{"compound": "NiAs-type PtBi", "method": "r²SCAN+rVV10", "atomic volume [Å^3/atom]": 22.7, "measured": "volume = 22.13 Å³/atom (diffraction)"}
{"compound": "cubic Y₃SnN", "space_group": "Pm3̄m", "method": "r2SCAN", "atomic volume [Å^3/atom]": 22.0}
{"compound": "α-Tl₂TeO₃", "space_group": "Pban", "method": "r²SCAN+rVV10", "atomic volume [Å^3/atom]": 19.5, "measured": "volume = 20.07 Å³/atom (diffraction)"}
{"compound": "tetragonal LaPt₃Si", "space_group": "P4mm", "method": "r2SCAN", "atomic volume [Å^3/atom]": 18.8}
{"compound": "orthorhombic ScZrPdN", "space_group": "Cmcm", "method": "r2SCAN", "atomic volume [Å^3/atom]": 15.2}
{"compound": "cubic LiPdGa", "space_group": "F4̄3m", "method": "r2SCAN", "atomic volume [Å^3/atom]": 16.9}
{"compound": "tetragonal NaSn", "space_group": "P4/mmm", "method": "r²SCAN+rVV10", "atomic volume [Å^3/atom]": 25.2, "measured": "NaSn (I41/acd): volume = 29.73 Å³/atom (diffraction)"}
{"compound": "monoclinic SrGeSeS", "space_group": "P2₁/c", "method": "r²SCAN+rVV10", "atomic volume [Å^3/atom]": 25.5}
{"compound": "AlICl4", "space_group": "C2", "method": "rev-vdW-DF2", "atomic volume [Å^3/atom]": 31.2}
{"compound": "La2MnGaO6", "space_group": "C2/m", "method": "r2SCAN", "atomic volume [Å^3/atom]": 12.0}
{"compound": "rhombohedral AcBO₃", "space_group": "R3m", "method": "r²SCAN+rVV10", "atomic volume [Å^3/atom]": 13.0}
{"compound": "triclinic Sr₃OI₃Br", "space_group": "P1̄", "method": "r²SCAN+rVV10", "atomic volume [Å^3/atom]": 34.2}
{"compound": "KTl2GaF6", "space_group": "Fm-3m", "method": "r2SCAN", "atomic volume [Å^3/atom]": 16.9}
{"compound": "trigonal CuBe₂Ta₃N₃", "space_group": "P3m1", "method": "r2SCAN", "atomic volume [Å^3/atom]": 10.4}
{"compound": "ZnAu2O4", "space_group": "P21/c", "method": "r2SCAN", "atomic volume [Å^3/atom]": 12.3}
{"compound": "cubic ScKrF₃", "space_group": "Pm3̄m", "method": "rev-vdW-DF2", "atomic volume [Å^3/atom]": 14.8}
{"compound": "cubic Sr₃Cd₃Sb₄", "space_group": "I4̄3d", "method": "r²SCAN+rVV10", "atomic volume [Å^3/atom]": 29.4}
{"compound": "rhombohedral (C₃H₉S)₂(B₁₂H₁₂)", "space_group": "R3̄", "method": "r²SCAN+rVV10", "atomic volume [Å^3/atom]": 11.6}
{"compound": "hexagonal Ti₅CuSb₃", "space_group": "P6₃/mcm", "method": "r2SCAN", "atomic volume [Å^3/atom]": 17.5}
{"compound": "tetragonal Bi₂ScO₄Br", "space_group": "P4/mmm", "method": "r2SCAN", "atomic volume [Å^3/atom]": 16.5}
{"compound": "tetragonal LaTh₂", "space_group": "I4/mmm", "method": "r2SCAN", "atomic volume [Å^3/atom]": 33.2}
{"compound": "hexagonal ordered Hf₀.₅Ti₀.₅", "space_group": "P6̄m2", "method": "r2SCAN", "atomic volume [Å^3/atom]": 20.0}
{"compound": "tetragonal Hf₂Ta₅In", "space_group": "P4/mmm", "method": "r2SCAN", "atomic volume [Å^3/atom]": 19.4}
{"compound": "monoclinic BaPbBr₂Cl₂", "space_group": "Pc", "method": "r2SCAN", "atomic volume [Å^3/atom]": 30.1}
{"compound": "orthorhombic Li₂MgF₄", "space_group": "Cmmm", "system": "nonmagnetic calculation", "method": "r²SCAN+U", "atomic volume [Å^3/atom]": 10.1}
{"compound": "Rb2AgNbTe4", "space_group": "Fddd", "method": "r²SCAN+rVV10", "atomic volume [Å^3/atom]": 37.4}
{"compound": "tetragonal BaAu₂Al₂", "space_group": "I4/mmm", "method": "r2SCAN", "atomic volume [Å^3/atom]": 23.5}
{"compound": "tetragonal CaSnS₂", "space_group": "P4/mmm", "method": "r²SCAN+rVV10", "atomic volume [Å^3/atom]": 23.6}
{"compound": "TlCaI3", "space_group": "R-3", "method": "r²SCAN+rVV10", "atomic volume [Å^3/atom]": 43.6}
{"compound": "triclinic RbH₂PO₃", "space_group": "P1", "method": "HSE06", "atomic volume [Å^3/atom]": 15.3, "measured": "RbH2PO3 (P21/c): volume = 14.09 Å³/atom (150 K, diffraction)"}
{"compound": "LiCe2N3", "space_group": "Immm", "method": "r²SCAN+rVV10", "atomic volume [Å^3/atom]": 13.3}
{"compound": "cubic Li₂TbIn", "space_group": "Fm3̄m", "method": "PBEsol", "atomic volume [Å^3/atom]": 19.4}